We ran r²SCAN on Sr2MgWO6 (strontium magnesium tungstate) (I4/m) (300 K) and found that its lattice thermal conductivity (a) is 1.9 W/(m K), its lattice thermal conductivity (b) is 1.9 W/(m K) and its lattice thermal conductivity (c) is 2.2 W/(m K).
When FePd5Cu4 (P4/mmm) is calculated with r2SCAN+SOC, the orbital moments (spins along c, Fe) is 0.054 μB and the orbital moments (spins along a, Fe) is 0.043 μB.
We ran r2SCAN with HSE06 band edges on Nb on Mo's site in Sc2Mo3O12 (Pbcn) (site 8d at 0.14 0.4 0.38, in the growth that favours it most) and found that its formation energy with Fermi level in mid gap is 1.64 eV.
We ran r²SCAN on Pt2ZrGe (Cmcm) and found that its field gradient's asymmetry (Ge) is 0.25.
When 197Au Mössbauer spectroscopy of Zr6AuSb2 (P-62m) is calculated with r²SCAN, the quadrupole splitting (Au) is 1.17 mm/s, the field gradient Vzz (Au) is 11.0 ×10²¹ V/m² and the field gradient's asymmetry (Au) is 0.00.
We ran r2SCAN+rVV10 on OsSe2Br12 (C2/m) and found that its field gradient Vzz (Os) is -35.1 ×10²¹ V/m², its field gradient's asymmetry (Os) is 0.29, its quadrupole coupling size (Os) is 729 MHz and its highest NQR line (Os) is 369 MHz.
When Nb_Al in monoclinic aluminum orthoniobate is calculated with r2SCAN with HSE06 band edges, the zero phonon line (hole capture at charge +1) is 3.51 eV, the relaxation energy (hole capture at charge +1) is 0.45 eV, the mean phonon energy (hole capture at charge +1) is 90 meV, the emission peak if radiative (hole capture at charge +1) is 3.05 eV and the emission width at 300 K (hole capture at charge +1) is 0.49 eV.
When Ti3SiC2(0001) with a ScNi2(111) overlayer is calculated with r2SCAN+rVV10 (remark: the work of separation missed its lab check), the contact potential is 0.07 eV.
When 197Au Mössbauer spectroscopy of BaYAuTe3 (P21/m) is calculated with r2SCAN+rVV10, the quadrupole splitting (Au) is 0.40 mm/s, the field gradient Vzz (Au) is 3.43 ×10²¹ V/m² and the field gradient's asymmetry (Au) is 0.74.
When half-Heusler HoNiSb is calculated with revTPSS, the lattice constant a is 6.241 Å. Measurements on it find a = 6.262 Å (powder).
We ran HSE on Fe3(H2)4(PO4)2 (P-1) and found that its computed band gap is 2.27 eV.
We ran r²SCAN on 197Au Mössbauer spectroscopy of La8AuAl2 (C2/m) and found that its quadrupole splitting (Au) is -0.67 mm/s, its field gradient Vzz (Au) is -6.00 ×10²¹ V/m² and its field gradient's asymmetry (Au) is 0.60.
We ran r²SCAN on Na3POS3 (Cmc21) (at 300 K) and found that its four phonon percent of heat carrying phonons scattering is 16 and its tunnelling percent of conductivity is 21.
When B4C(010) with a NbC(100) overlayer is calculated with r2SCAN+rVV10, the interface dipole is -1.46 eV.
When FeIrPd (P4/nmm) is calculated with r2SCAN+SOC, the magnetic anisotropy constant is 0.74 MJ/m³ and the magnetic anisotropy energy is 0.19 meV per magnetic atom.
When TiMnAl (Amm2) is calculated with r2SCAN+SOC, the magnetic anisotropy constant is 0.016 MJ/m³ and the magnetic anisotropy energy is 0.0044 meV per magnetic atom.
We ran r2SCAN+SOC on Co4Ni3 (P63/m) and found that its magnetic anisotropy constant is -0.044 MJ/m³ and its magnetic anisotropy energy is -0.0029 meV per magnetic atom.
When 197Au Mössbauer spectroscopy of Ti4AuZn3 (Pmma) is calculated with r²SCAN, the quadrupole splitting (Au) is -1.78 mm/s, the field gradient Vzz (Au) is -16.3 ×10²¹ V/m² and the field gradient's asymmetry (Au) is 0.40.
We ran r²SCAN on Y2CoIr3 (R-3m) and found that its field gradient Vzz (Ir) is -23.8 ×10²¹ V/m², its field gradient's asymmetry (Ir) is 0.71, its quadrupole coupling size (Ir) is 469 MHz and its highest NQR line (Ir) is 253 MHz.
When W_Ta in BaTaF7 (Pa-3) (under the most favorable growth conditions for the defect) is calculated with r2SCAN with HSE06 band edges, the formation energy with Fermi level at valence band top (charge +1) is -5.17 eV, the formation energy with Fermi level at valence band top (charge 0) is -0.04 eV and the formation energy with Fermi level at valence band top (charge -1) is 6.29 eV.
When alpha-Cu2P2O7 (C2/c) (at 300 K) is calculated with r²SCAN, the lattice thermal conductivity (a) is 2.6 W/(m K), the lattice thermal conductivity (b) is 4.4 W/(m K) and the lattice thermal conductivity (c) is 3.3 W/(m K).
When p-type transport in CdIn4As4Se (R3m) is calculated with HSE06+SOC, the highest power factor over relaxation time (with a coefficient of at least 100 microvolt per K, 900 K) is 27 ×10¹⁰ W/(m K² s).
When O1-cobalt(IV) oxide (P-3m1) is calculated with r²SCAN, the Curie Weiss temperature is -103 K.
When 197Au Mössbauer spectroscopy of Sr2PdAuSb2 (P-6m2) is calculated with r2SCAN+rVV10, the quadrupole splitting (Au) is 3.63 mm/s, the field gradient Vzz (Au) is 34.2 ×10²¹ V/m² and the field gradient's asymmetry (Au) is 0.00.
When BaCa3Si10O6N12 (P1) is calculated with r²SCAN, the refractive indices for light polarised (at θ = 80° from z and φ = −149° from x) is 1.941.
We ran r²SCAN on Mg11Au4In9 (Cmmm) and found that its field gradient Vzz (Au) is 9.22 ×10²¹ V/m², its field gradient's asymmetry (Au) is 0.41, its quadrupole coupling size (Au) is 122 MHz and its highest NQR line (Au) is 62.6 MHz.
We ran r2SCAN+SOC on D023 MnPd3 (I4/mmm) and found that its orbital moments (spins along c, Mn) is 0.013 μB and its orbital moments (spins along a, Mn) is 0.014 μB.
When Mo2Fe (I4/mcm) is calculated with r²SCAN, the Neel temperature is 203 K, the mean field temperature is 251 K, the Curie Weiss temperature is 93 K, the fastest magnon speed is 47 km/s and the slowest magnon speed is 33 km/s.
When Nb_Zr in ZrP2O7 (zirconium(IV) pyrophosphate) (Pnnm) is calculated with r2SCAN with HSE06 band edges (remark: The perfect crystal gains by a distortion that a defect or a carrier set off in another calculation, so it is probably unstable at 0 K, and these numbers are for the undistorted form), the transition level above valence band (+1/0) is 3.91 eV, the transition level below conduction band (+1/0) is 2.16 eV, the transition level above valence band (0/-1) is 5.15 eV and the transition level below conduction band (0/-1) is 0.92 eV.
When Mg on Ga2AsP(001) is calculated with r2SCAN with HSE06 band edges (remark: this method failed a lab check: a barrier's change between two contacts on one III–V crystal; this method failed a lab check: a barrier's change between two nitrides or other such compounds on Si or Ge), the electron barrier is 1.06 eV and the hole barrier is 0.75 eV.
When CrB-type YCo (Cmcm) is calculated with r2SCAN+SOC, the orbital moments (spins along [1 −0.14 0], Y) is -0.007 μB, the orbital moments (spins along [1 −0.14 0], Co) is 0.062 μB and the orbital moments (spins along c, Y) is -0.008 μB.
When I41md TaP(001) on Fd-3m Ge(111) is calculated with r2SCAN+rVV10 with HSE06 band edges (remark: this method failed a lab check: a barrier's change between two metals on one substrate), the electron barrier is 0.78 eV and the hole barrier is -0.11 eV.